First-principles data

According to LDA, PbGe₂Si₅ (R3m) has a density of states within about 0.2 eV of the Fermi level of 0.086 states/eV per atom. According to r²SCAN, AuAgSn intermetallic (R3m) has a volume of 20.7 Å³/atom. According to PBEsol, Pb₂TiSnO₆ (lead titanium tin oxide) (P4/mmm) has a volume of 12.8 Å³/atom. According to r²SCAN, Cr (Im-3m) (remark: doubtful) has an elastic constant C44 of 108.4 GPa, a Poisson's ratio (Hill average) of 0.287, a longitudinal speed of sound in a polycrystal of 7.860 km/s, a transverse speed of sound in a polycrystal of 4.297 km/s and an elastic Debye temperature of 637.6 K. In the lab, Cr (Im-3m) shows a C44 of 101 GPa (cubic, single crystal, 298 K, adiabatic), a Poisson's ratio of 0.21 (293 K), a longitudinal speed of sound of 6.61 km/s (at 293 K), a transverse speed of sound of 4005 m/s (293 K) and a Debye temperature of 630 K (compiled low-temperature limit). At the r²SCAN level, CuZr (Pm-3m) (+2% biaxial strain in the (111) plane) shows a mean Fermi velocity of 2.861 10⁵ m/s. According to PBEsol, BaSeO₃ (P2₁/m) (on the lattice of SrSeO3) has an elastic Debye temperature of 334.1 K. According to PBEsol, NaInO2 (R-3m) (on the lattice of AgInO2) has an elastic constant C11 of 173.9 GPa, an elastic constant C12 of 67.92 GPa, an elastic constant C13 of 65.32 GPa, an elastic constant C33 of 297.5 GPa and an elastic constant C44 of -37.52 GPa. At the SevenNet-l3i5 (machine-learned potential) level, CdIn₂SiO₆ (P6̄m2) shows a lowest optical phonon at the zone centre (negative if imaginary) of -207.8 cm⁻¹.